First-principles data

cubic MnFe11Ir4 (Pm-3m) (-1.6% (001) biaxial strain) was studied in r2SCAN meta-GGA, where its volume per atom equals 12.7 A^3/atom.

Within SCAN, tetragonal YO2 (P4_2/mnm) (remark: doubtful: it includes the strain energy of another functional's geometry) is found to have an E_f of -2.78 eV atom⁻¹.

Within optB86b-vdW, triclinic C20H20F6O4PS12 (P-1) (pressurized to 6 GPa) is found to have a near-Fermi-level density of states (DOS, window half-width ≈ 0.4 eV) of 0.054 states/eV per atom.

Within PET-OMAD-S (machine-learned potential), monoclinic Cs2S5 (C2/m) is found to have a volume per atom of 29.0 A^3/atom. Measurements on Cs2S5 (P212121) find a volume of 31.99 Å³/atom (diffraction).

Ti2IrRhCo2Al2 (P-4m2) was studied in PET-OMat-S (machine-learned potential), where its elastic stiffness c44 equals 105.4 GPa, its Poisson's ratio (Voigt–Reuss–Hill average) equals 0.326, its aggregate compressional wave velocity VP equals 5.755 km/s, its transverse sound velocity vt of the polycrystalline aggregate equals 2.928 km/s and its Debye temperature (elastic) equals 409.8 K.

Within SOGGA, orthorhombic SrAg3 (Pnma) is found to have a near-Fermi-level density of states (DOS, window half-width ≈ 0.4 eV) of 0.396 states/eV per atom and a relative energy E_rel (reference: R-3m structure) of -37.50 meV atom⁻¹.

Within PET-OMAD-S (machine-learned potential), tetragonal ordered InAs0.75Sb0.25 (P-4m2) is found to have a bulk modulus B0 of 49 GPa.

Within rVV10, ZrPtSSe3 (Pm) is found to have a volume per atom of 23.1 A^3/atom.

Within DFT (PBEsol), orthorhombic NbIr2Fe (Cmcm) is found to have a theoretical density of 16.07 g/cc, a mean NN distance of 2.637 Å, a unit-cell edge length a of 5.423 Å, a cell length b of 9.368 Å, a unit-cell parameter c of 4.340 Å and a mean bond length between the Fe site and its 12 nearest neighbours of 2.681 Å.

rhombohedral Zn7S5SeTe (R3m) was studied in r2SCAN meta-GGA, where its near-Fermi-level density of states (DOS, window half-width ≈ 0.4 eV) equals 0.116 states/eV per atom.

Within HSE06 hybrid DFT, rhombohedral LiFeO3 (R-3) is found to have a magnetic moment of 0.00 μB/atom.

orthorhombic Ni3Pt2Ga (Cmmm) was studied in PET-OMat-S (machine-learned potential), where its volume per atom equals 13.0 A^3/atom.

Within DFT (PBEsol), tetragonal Pb3HgTe4 (P4/mmm) (pressurized to 2 GPa) is found to have a calculated E_gap of 0.00 eV.

Within HSE06+D3(BJ), triclinic S (P-1) is found to have a calculated minimum direct band gap of 3.359 eV.

Within rVV10, SnH7N3O3 (P21/c) is found to have a calculated minimum direct band gap of 3.234 eV.

BaPdLiGa (R3m) was studied in SevenNet-0 (machine-learned potential), where its elastic stiffness c44 equals 11.08 GPa, its Poisson's ratio (Voigt–Reuss–Hill average) equals 0.355, its aggregate compressional wave velocity VP equals 3.208 km/s, its transverse sound velocity vt of the polycrystalline aggregate equals 1.519 km/s and its Debye temperature (elastic) equals 175.1 K.

trigonal AuSnSb (P3m1) was studied in PET-OMAD-S (machine-learned potential), where its volume per atom equals 24.4 A^3/atom.

wurtz-kesterite Ag2ZnSiS4 (+3% [010] uniaxial strain, lateral dimensions fixed) was studied in DFT (PBEsol), where its electron effective mass m* equals 0.19 m0.

delta-VN (pressurized to 16 GPa) was studied in r2SCAN-L, where its near-Fermi-level density of states (DOS, window half-width ≈ 0.2 eV) equals 0.804 states/eV per atom and its mean Fermi velocity ⟨vF⟩ equals 4.412 10⁵ m/s.

Within LAK, HfFe4Zr (F-43m) (on the lattice of HfFe4Pd) is found to have a magnetic moment of 1.17 μB/atom.

Within TASK, orthorhombic CdAlNO (Pmc2_1) (lattice fixed to that of ZnAlNO) (remark: doubtful) is found to have a harmonic average of the effective mass of holes over crystal directions of 0.974 m0.

Within HSE06+D3(BJ), monoclinic ZrTaSn2S8 (P2/m) is found to have a near-Fermi-level density of states (DOS, window half-width ≈ 0.4 eV) of 0.116 states/eV per atom.

Within r2SCAN+D3(BJ), trigonal ordered GaP0.5Sb0.5 (P3m1) (P3m1 configuration, 38% heteroatomic pairs) (remark: doubtful: it includes the strain energy of another functional's geometry) is found to have an E_f of -0.26 eV atom⁻¹.

Within HSE06+D3(BJ), triclinic In2AlGa3Se6 (P1) (Cm ordering) is found to have a calculated E_gap of 1.70 eV.

hexagonal Zr2FeN (P6_3/mmc) was studied in DFT-LDA, where its elastic stiffness c13 equals 116.4 GPa, its elastic stiffness c33 equals 357.1 GPa, its elastic stiffness c44 equals 56.98 GPa, its maximum local spin moment equals 0.735 μB, its MAE (positive for easy axis) equals -0.019 meV atom⁻¹ and its K_MCA (> 0 for an easy axis) equals -0.217 MJ/m³.

Within PET-OMAD-S (machine-learned potential), Rb2TiClBr5 (I4mm) is found to have a wavenumber of the lowest-lying optical phonon at the Brillouin zone centre (negative if imaginary) of 18.09 cm⁻¹.

beta-Al2TiO5 (+2.4% (001) biaxial strain) was studied in DFT (PBEsol), where its harmonic average of the effective mass of holes over crystal directions equals 0.975 m0, its E_strained − E_unstrained equals 13.06 meV atom⁻¹ and its average in-plane stress (σxx + σyy)/2 (tensile > 0) equals 8.539 GPa.

Within DFT (PBEsol), SrCaMgSi7 (P-4m2) (on the lattice of SrCaMgGa7) (remark: doubtful) is found to have a near-Fermi-level density of states (DOS, window half-width ≈ 0.4 eV) of 0.418 states/eV per atom.

orthorhombic Ni2AgCu4 (Imm2) was studied in EAM (force field), where its polycrystalline shear modulus in the Voigt-Reuss-Hill approximation equals 41.05 GPa, its polycrystalline Young's modulus (Hill) equals 110.8 GPa, its Poisson's ratio (Voigt–Reuss–Hill average) equals 0.350, its aggregate compressional wave velocity VP equals 4.446 km/s, its transverse sound velocity vt of the polycrystalline aggregate equals 2.136 km/s and its Debye temperature (elastic) equals 306.9 K.

Within r2SCAN+rVV10, rhombohedral YInSTe (R-3m) is found to have a volume per atom of 29.4 A^3/atom.

Within DD-RSH-CAM, Cu3VS3Te (R3m) is found to have a calculated minimum direct band gap of 2.300 eV.

orthorhombic Fe14AlSi (Cmmm) was studied in HSE06 hybrid DFT, where its calculated E_gap equals 0.00 eV.